Calculated properties

crystal	symmetry	case	experiment	theory	remark	result
CaPd2As2	I4/mmm, tetragonal	(001)-plane biaxial strain: -3%	-	rSCAN	doubtful	energy relative to the unstrained cell 13.70 meV/atom
Mg3SSe2	I-4m2, tetragonal	-	-	r²SCAN	-	bulk modulus 53 GPa
NiPt	R-3m	+2% biaxial strain in the (0001) plane	unstrained Ni0.5Pt0.5 (alloy, Fm-3m): ordered moment 0.28 μB (for Ni, magnetic diffuse neutron scattering)	SCAN	-	density of states within about 0.2 eV of the Fermi level 0.426 states/eV per atom; mean Fermi velocity 6.895 10⁵ m/s; spin polarisation near the Fermi level -16.32 %; largest spin moment on one atom 1.088 μB
ordered In0.5Ga0.5As0.5P0.5	Pmn21, orthorhombic	-	-	PBEsol	without LO-TO splitting	highest zone-center phonon frequency 349 cm-1